Crystal & Space group & Case & Functional & Remark & Volume per atom [Å^3/atom] & experiment \\
\hline
TaPtNi$_2$ & #139 & - & rMS-RPBEl & - & 13.2 & - \\
ordered In$_{0.8}$Al$_{0.2}$N & #160 & - & PET-OMat-S (machine-learned potential) & - & 15.0 & - \\
In$_2$SSe$_2$ & #12 & - & r²SCAN+D3(BJ) & - & 25.0 & - \\
Ga$_4$AlBN$_6$ & #146 & -2% axial strain in the [0001] direction & MACE-MPA-0 (machine-learned potential) & - & 10.2 & - \\
tin dioxide (SnO$_2$) & #82 & - & PBEsol & - & 23.9 & SnO2 (P42/mnm): volume = 11.91 Å³/atom (diffraction) \\
YZrGe & #129 & - & PBEsol & - & 22.4 & - \\
NaCuZnSnSe$_4$ & #82 & - & PET-MAD-S 1.6 (machine-learned potential) & - & 25.7 & - \\
Ti3Ni2Ag3 & P-62m & - & r²SCAN & - & 15.3 & - \\
iridium oxide (IrO$_2$) & #136 & -1% axial strain in the [100] direction & r²SCAN+SOC & - & 10.6 & unstrained IrO2 (P42/mnm): volume = 10.68 Å³/atom (diffraction) \\
Rb2Ag2HfS4 & C222 & - & HSE06 & - & 28.4 & - \\
MgCaScIn & #216 & - & rev-vdW-DF2 & - & 25.4 & - \\
Cu2InBSe4 & I-4 & - & HSE06 & - & 20.8 & - \\
Y$_2$CoNiSe$_6$ & #148 & - & TM & - & 19.3 & - \\
L12 TaRh$_3$ & - & -1.2% axial strain in the [110] direction & LDA & - & 13.9 & unstrained TaRh3 (Pm-3m): volume = 14.38 Å³/atom (diffraction) \\
Ti$_2$ZnSn & #119 & - & optPBE-vdW & - & 17.8 & - \\
NiB & Cmcm & - & PBEsol & - & 7.8 & volume = 8.02 Å³/atom (diffraction) \\
V$_3$Cu$_5$ & #38 & - & PBEsol & doubtful & 12.1 & - \\
KZn4Sb3 & P4/mmm & - & PBEsol & - & 25.5 & - \\
Ra$_2$YBiO$_6$ & #12 & - & r²SCAN & - & 16.4 & - \\
C49 hafnium disilicide & #63 & ε$_{biax}$ = +1% in the (010) plane & PET-OMat-S (machine-learned potential) & - & 16.6 & unstrained HfSi2 (Cmcm): volume = 16.23 Å³/atom (diffraction) \\
Zn$_6$STe$_5$ & #21 & - & r²SCAN+rVV10 & - & 26.5 & - \\
AgMg2InO4 & I-42m & - & HISS & - & 13.7 & - \\
arsenopyrite-type FeAsTe & - & -2% axial strain in the [010] direction & N12 & - & 16.6 & - \\
SrPdRuGe2 & I-4m2 & - & GAM & - & 20.1 & - \\